Computed values

| Formula | Symmetry | Case | Functional | Remark | Maximum zone-center phonon frequency (no LO-TO splitting) [cm-1] | experiment |
|---|---|---|---|---|---|---|
| orthorhombic GeSi$_{5}$ | Imm2, no. 44 | +3% strain along [001], no Poisson relaxation | GFN1-xTB (tight binding) | without LO-TO splitting | 415 | - |
| YScAlN3 | I4mm | - | PBE | without LO-TO splitting | 744 | - |
| Sr2ZrTiO6 | P4mm | - | PBEsol | without LO-TO splitting | 786 | - |
| 1T-PtS2 | P-3m1 | - | rev-vdW-DF2 | without LO-TO splitting | 326 | PtS2 (P-3m1): highest zone-centre phonon 343 cm⁻¹ (film, Raman) |